Calculated properties

* AlGa2N3 [P3m1], neutral V_{Al}, calculated in a cell of 24 atoms: PBE largest on-site spin moment 0.488 μ_B
* germanium antimonide (GeSb) [Fm-3m], (001) surface, 14.3 Å thick film: PET-OMat-S (machine-learned potential) surface energy γ 0.27 J m⁻²
* InAlSnGeO6 [R3]: LAK (remark: doubtful: it includes the strain energy of another functional's geometry) E_f -1.99 eV atom⁻¹
* betaII-trilithium vanadate: PBE+U (remark: doubtful) directional harmonic mean hole mass ⟨1/m_h*⟩⁻¹ 2.748 m_0
* PbMgO2 [P4mm]: PBE0@PBE computed VBM–CBM gap 3.35 eV
* β-gallium monosulfide [P6_3/mmc], 2D sheet, layer number N = 1: HSE06@PBE computed VBM–CBM gap 3.31 eV [observed: GaS (2H hexagonal, P63/mmc): band gap 2.7 eV (few layers, 5 layers, spectroscopic imaging ellipsometry)]
* (001) orthorhombic dibismuth triselenide surface, 22.9 Å thick film: PBE+D4 E_vac − E_CBM 4.38 eV
* Pb3SSeTe [P3m1]: PBEsol electron effective mass 0.12 m_0